Calculated properties

1. TiBaO3 (Pm, #6): GGA-PBEsol calculated largest spacing between adjacent energy levels near the Fermi level 1.764 eV, calculated highest occupied to lowest unoccupied eigenvalue gap 1.764 eV; vs experimental value: TiBaO3 (perovskite): band gap 3.2 eV (approximate, undoped)
2. LaRbS2 (R-3m, #166), As_S center, substituted fraction x = 1/14: r²SCAN calculated largest spacing between adjacent energy levels near the Fermi level 1.575 eV, calculated highest occupied to lowest unoccupied eigenvalue gap 0.453 eV; vs experimental value: LaRbS2 (R-3m): band gap 3.84 eV (doped, band edge in photoluminescence excitation)
3. Zn2CdO3 (P3m1, #156), Sn_Cd center, substituted fraction x = 1/4: HSE06+D3(BJ) calculated largest spacing between adjacent energy levels near the Fermi level 1.166 eV, calculated highest occupied to lowest unoccupied eigenvalue gap 1.166 eV
4. AlGaInN3 (P3m1, #156), neutral Al_Ga center (site 1 of 2), simulation box of 36 atoms: GGA-PBE calculated largest spacing between adjacent energy levels near the Fermi level 0.909 eV, calculated highest occupied to lowest unoccupied eigenvalue gap 0.909 eV
5. ordered SnS0.25Se1.75 (P3m1, #156), I_Se center (site 5 of 7), substituted fraction x = 1/21: optB88-vdW (remark: doubtful) calculated largest spacing between adjacent energy levels near the Fermi level 0.232 eV
6. ordered Al1.5Ga0.5O3 (R3, #146), neutral H_i center, simulation box of 40 atoms: PBEsol+D3(BJ) calculated largest spacing between adjacent energy levels near the Fermi level 3.940 eV, calculated highest occupied to lowest unoccupied eigenvalue gap 0.000 eV; vs experimental value: Al1.5Ga0.5O3 (alloy, R-3c): band gap 7.88 eV (film, XPS energy-loss onset)
7. ordered AlP0.375As0.625 (Pm, #6), neutral V_As center (site 2 of 5), simulation box of 32 atoms: HSE06 (remark: doubtful: a missing or small moment may come from starting with too little spin, or none) calculated largest spacing between adjacent energy levels near the Fermi level 0.979 eV, cell spin magnetic moment 0.000 μ_B, largest atomic spin magnetic moment 0.000 μ_B
8. TiSrO3 (P4mm, #99), neutral Li_i center, simulation box of 40 atoms: PBEsol+U calculated largest spacing between adjacent energy levels near the Fermi level 2.274 eV, calculated highest occupied to lowest unoccupied eigenvalue gap 0.000 eV; vs experimental value: undoped TiSrO3 (Pm-3m): band gap 3.2 eV (powder, photoelectrochemical photocurrent spectrum)
9. ordered ScGa0.5Al0.5O3 (Cm, #8), Cl_O center (next to 1 Al, 1 Ga and 2 Sc), substituted fraction x = 1/24: GGA-PBEsol calculated largest spacing between adjacent energy levels near the Fermi level 2.511 eV, calculated highest occupied to lowest unoccupied eigenvalue gap 0.000 eV
10. ordered Mg0.75Cd0.25O (P4/mmm, #123), at a (001) biaxial strain of -2%: PBEsol0 calculated largest spacing between adjacent energy levels near the Fermi level 3.236 eV, calculated highest occupied to lowest unoccupied eigenvalue gap 3.236 eV
11. ordered Ge0.375Si0.625 (R3m, #160), Ga_Ge center (site 3 of 3), substituted fraction x = 1/12: PW91 calculated largest spacing between adjacent energy levels near the Fermi level 0.423 eV, calculated highest occupied to lowest unoccupied eigenvalue gap 0.000 eV
12. ordered Zr0.25Ti0.75O2 (Cm, #8), neutral O_i center, simulation box of 36 atoms: HSE06 calculated largest spacing between adjacent energy levels near the Fermi level 3.850 eV, calculated highest occupied to lowest unoccupied eigenvalue gap 3.850 eV